Computed values

We ran revPBE on AuCd<sub>3</sub>(111) surface in Pm-3m (4.9 Å slab) and found that its vacuum work function is 3.88 eV.
We ran HSE06 on the (001) facet of aluminum phosphate (AlPO<sub>4</sub>) in P2<sub>1</sub> (13.5 Å slab) and found that its ionization potential (IP) is 9.13 eV.
When PtPdGeSi in Pmc2<sub>1</sub> is calculated with PBE, the cell parameter a is 3.632 Å, the b-axis length is 6.162 Å, the c-axis length is 5.730 Å, the mass per unit volume is 10.42 g cm⁻³, the mean NN distance is 2.457 Å and the minimum nearest-neighbour distance is 2.402 Å.
When Ca<sub>2</sub>MgCdSi<sub>4</sub>O<sub>12</sub> in C2 is calculated with PW91, the hole effective mass m<sub>h</sub>* harmonically averaged over directions is 2.495 m_0.
When Ca<sub>8</sub>Bi<sub>3</sub>SbO<sub>2</sub> in Amm2 is calculated with LDA, the E<sub>form</sub> is -1.73 eV/atom.
When a neutral La-site vacancy in hexagonal lanthanum chloride (24 atoms per supercell) is calculated with PBEsol, the net spin magnetisation per cell is 3 μB and the max. atomic spin moment m<sub>s</sub> is 0.298 μB.
When Co3NiCu2 in C2/m is calculated with EAM (force field), the V/N is 11.3 A^3/atom.
When TiNbCN in P-6m2 is calculated with LDA (remark: doubtful: it includes the strain energy of another functional's geometry), the E<sub>form</sub> is -1.17 eV/atom.
When a sheet of WMoTe4 in Cm (4 layers) is calculated with rVV10 (remark: doubtful), the ionization potential (IP) is 4.90 eV.
We ran HSE06@PBE on MgCdSSe(11-20) surface in P3m1 (4.2 Å slab) and found that its ionization potential (IP) is 7.01 eV.
We ran PBEsol on zinc-blende iron mononitride(110) surface in F-43m (4.4 Å slab) (remark: doubtful) and found that its surface energy γ is 1.78 J/m².
We ran r2SCAN+rVV10 on a neutral H interstitial in BN in P-6m2 (36-atom cell) and found that its net spin magnetisation per cell is 0.998 μB and its max. atomic spin moment m<sub>s</sub> is 0.091 μB.
When a neutral S-site vacancy in ReSTe in I-4m2 (24 atoms per supercell) is calculated with PBE (remark: doubtful), the net spin magnetisation per cell is 0.309 μB and the max. atomic spin moment m<sub>s</sub> is 0.250 μB.
When IrSbS in Pmn21 is calculated with LDA, the V/N is 18.7 A^3/atom. In experiments on IrSbS (Pca21), the volume is 18.23 Å³/atom (diffraction).
We ran r²SCAN on a slab model of the (001) surface of chromium dioxide (CrO<sub>2</sub>) (thickness ~7 Å, Se replacing the outermost O atoms) and found that its density of states within about 0.2 eV of the Fermi energy is 0.411 states/eV per atom, its spin polarisation of the electronic states near the Fermi level is 68.56 % and its max. atomic spin moment m<sub>s</sub> is 2.788 μB.
We ran PBE+D3(BJ) on NbSSe in P3m1 (remark: doubtful) and found that its density of states within about 0.4 eV of the Fermi energy is 0.689 states/eV per atom.
We ran PBE on a neutral Ga-site vacancy (next to 1 As and 3 Sb) in In<sub>2</sub>GaSbAs<sub>2</sub> in P3m1 (48 atoms per supercell) and found that its mean outward relaxation of the nearest neighbours around the defect is -0.313 Å and its max. displacement of host atoms is 0.399 Å.
We ran PBEsol on CaGaGeH in P3m1 and found that its cell parameter a is 4.101 Å, its c-axis length is 4.656 Å, its mass per unit volume is 4.491 g cm⁻³ and its Ca–neighbour distance averaged over the 3 closest atoms is 2.385 Å. Measurements on it find a = 4.151, c = 4.8 Å (diffraction).
When Sc<sub>2</sub>Ge<sub>2</sub>S<sub>5</sub> in P-3m1 is calculated with PET-OMAD-S (machine-learned potential) (remark: doubtful: it includes the strain energy of another functional's geometry), the E<sub>form</sub> is -1.16 eV/atom.
When beta-copper gallium oxide(100) surface (8.0 Å slab) is calculated with BLYP, the EA is 4.65 eV.
When Zr-site Ti in Hf<sub>2</sub>ZrN<sub>2</sub> in R-3m (with 25% titanium) is calculated with PBEsol, the density of states within about 0.4 eV of the Fermi energy is 0.459 states/eV per atom.
We ran optB86b-vdW on a neutral Sb self-interstitial in MnSb<sub>2</sub>Se<sub>4</sub> in P-1 (28-atom supercell, referenced to the pure elements) (remark: not the ground state; doubtful: it includes the strain energy of another functional's geometry) and found that its ΔE<sub>f</sub> is 1.31 eV.
We ran PW91 on L12 NbCo3 in Pm-3m and found that its density of states within about 0.4 eV of the Fermi energy is 1.044 states/eV per atom.
We ran LDA on a neutral interstitial N atom in manganese telluride (MnTe) in Cmc2<sub>1</sub> (32 atoms per supercell) and found that its net spin magnetisation per cell is 1 μB and its max. atomic spin moment m<sub>s</sub> is 4.524 μB.